PdCuSn4 [P4/mmm] / HSE06 / volume 22.5 Å³/atom
monoclinic CuNCO [Cm] / PBEsol / volume 13.5 Å³/atom
ReNi7 [Fm-3m] / PBEsol / volume 10.9 Å³/atom
monoclinic Sr4Ca2SnGeSe8 [C2/m] / MACE-MPA-0 (machine-learned potential) / volume 28.8 Å³/atom
monoclinic ordered GaTe0.25Se0.75 [Cm] / r²SCAN+D3(BJ) / volume 26.2 Å³/atom
Sc2MnCuSi4 [Amm2], +2.4% biaxial strain in the (001) plane / CHGNet 0.3.0 (machine-learned potential) / volume 15.1 Å³/atom
rhombohedral Au3NO3Se [R3c] / PBEsol / volume 15.5 Å³/atom
orthorhombic KO (potassium oxide) [Cmce], uniaxial strain ε = -1.5% along [100] / PET-MAD-S 1.6+D3(BJ) (machine-learned potential) / volume 18.2 Å³/atom; vs experiment: unstrained KO (Cmce): volume = 19.10 Å³/atom (diffraction)
orthorhombic ScIn3AlN5 (scandium indium aluminum nitride) [Imm2], +3% biaxial strain parallel to (001) / r²SCAN / volume 14.4 Å³/atom
AgCu4Sn [F-43m] / LDA / volume 13.4 Å³/atom
tetragonal Mg2La2Sb2As [I4/mmm] / HSE06 / volume 28.8 Å³/atom
orthorhombic intermetallic MgTiAg4 [Cmmm], uniaxial strain ε = -1.5% along [100] / HSE12 / volume 17.1 Å³/atom
tetragonal intermetallic ZrTa2Fe3 [P4/mmm] / r²SCAN / volume 15.0 Å³/atom
CoNi [Pmma] / r²SCAN / volume 10.6 Å³/atom
rhombohedral intermetallic Li2CaAg2Bi2 [R-3m] / PET-OMAD-S (machine-learned potential) / volume 22.4 Å³/atom
orthorhombic HfSiO4 [Cmmm] / r²SCAN / volume 10.1 Å³/atom; vs experiment: HfSiO4 (I41/amd): volume = 10.73 Å³/atom (diffraction)
orthorhombic MnPt3O6 (manganese platinum oxide) [Cmmm] / r²SCAN (remark: not the ground state) / volume 11.4 Å³/atom
rhombohedral Mg2YPO6 [R3] / HSE06 / volume 10.2 Å³/atom
orthorhombic RuPd3Ni2Si3 (ruthenium palladium nickel silicide) [Amm2] / BEEF-vdW / volume 13.4 Å³/atom
orthorhombic ordered PbSe0.5S1.5 [Pmc21] / r²SCAN / volume 24.7 Å³/atom
CsRbVF2Br4 [I-4m2] / SevenNet-0 (machine-learned potential) / volume 32.8 Å³/atom
SiH3Cl [Cmc21] / r²SCAN+D3(BJ) / volume 15.8 Å³/atom
trigonal RbRaF6 (rubidium radium fluoride) [P-3] / PBEsol / volume 17.2 Å³/atom
cubic intermetallic TiGa7 [Fm-3m], +0.5% biaxial strain parallel to (001) / MACE-MPA-0 (machine-learned potential) / volume 17.1 Å³/atom
tetragonal intermetallic Cr3Rh4 [I4/mmm], -3% biaxial strain parallel to (001) / r²SCAN / volume 12.4 Å³/atom
tetragonal intermetallic ZrPt2Ni [I4/mmm] / r²SCAN / volume 15.3 Å³/atom
orthorhombic SnO (tin oxide) [Cmc21] / rVV10 / volume 18.8 Å³/atom; vs experiment: volume = 19.88 Å³/atom (diffraction)
Sr2GeO2Te2 [C2/m], at 3 GPa / r²SCAN / volume 22.0 Å³/atom
triclinic SnCd2ZnSe4 (tin cadmium zinc selenide) [P1] / PBEsol / volume 26.4 Å³/atom
cubic Mn3Ga [Fm-3m] / MACE-MPA-0 (machine-learned potential) / volume 12.4 Å³/atom
tetragonal intermetallic Pd7In [I4/mmm], uniaxial strain ε = -4.5% along [001] / PBEsol / volume 15.0 Å³/atom
hexagonal Ge2Bi2Te5 [P-3m1], -2.4% biaxial strain in the (0001) plane / LDA / volume 29.0 Å³/atom